Calculated properties

formula	symmetry	system	functional	remark	mean atomic volume [Å^3/atom]	experiment
Ca$_2$LiNSe	P4/mmm	-	MACE-MPA-0 (machine-learned potential)	-	18.6	-
IrAl$_2$	Pmmm	-	optB86b-vdW	-	14.3	-
Ga$_3$As$_2$Sb	Cm	-	CHGNet 0.3.0 (machine-learned potential)	-	25.7	-
InHg$_2$AgSe$_4$	I$\bar{4}$2m	-	MS0	-	28.6	-
delafossite PdCoO2	R-3m	-	PET-OMat-S (machine-learned potential)	-	10.5	-
HgCdTe$_2$	P$\bar{4}$m2	superlattice with 2/2 periodicity	GGA-PBEsol	-	34.4	-
Al$_4$In$_4$NAs$_7$	R3m	-	PET-MAD-S 1.6 (machine-learned potential)	-	23.8	-
Au$_3$Si	Cmmm	-	BEEF-vdW	doubtful: it relaxed to a cell whose proportions differ from the given one's by over 8%	18.0	-
TiZrBa$_2$N$_4$	P4mm	-	DFT-LDA	-	16.3	-
orthorhombic Mo$_2$ZrO$_8$	-	uniaxially strained by +2% along [001]	r²SCAN+SOC	-	18.3	unstrained Mo2ZrO8 (Pmn21): volume = 17.87 Å³/atom (diffraction)
Zr3Co4Ge4	Immm	-0.8% biaxial strain in the (001) plane	r²SCAN+rVV10	-	14.5	-
MgPd2Au	C2/m	-	r²SCAN+D3(BJ)	-	15.5	-
CoRu$_2$	P$\bar{6}$2m	-	DFT-LDA	-	12.0	-
LaCuTe2	Pmma	-	MACE-MPA-0 (machine-learned potential)	-	33.4	-
InNi$_6$Mo	P4/mmm	-	r²SCAN	-	12.1	-
Sn$_2$CdBeAs$_4$	I$\bar{4}$	-	GGA-PBEsol	-	24.7	-
Cd$_4$MgS$_5$	I$\bar{4}$m2	-	r²SCAN	-	24.8	-
MgCdZnO3	P-3m1	-3% uniaxial strain along [0001]	r²SCAN	-	10.5	-
Sn$_2$SiC	P3m1	uniaxially strained by +2% along [0001]	HSE	-	21.5	-
Zn$_2$Mg$_2$SeS$_3$	C2	-	PET-OMAD-S (machine-learned potential)	-	21.6	-
CaSrSb	I4/mmm	-	HSE	-	34.7	-
SrBaRb$_2$I$_6$	R3	-	SCAN+rVV10	-	51.4	-
CaZnGa2Al	I-4m2	-1.5% biaxial strain in the (001) plane	PET-OMAD-S (machine-learned potential)	-	18.4	-
Ni$_4$RhW	F$\bar{4}$3m	-	r²SCAN	-	11.6	-